Calculated properties

TiPbLa2O6 [R-3]
functional: HSE12s
theoretical minimum direct band gap: 3.344 eV

Cu2O [Pn-3m]
functional: r2SCAN meta-GGA
atomic volume: 13 Å3/atom
experimental value: volume = 12.96 Å³/atom (diffraction)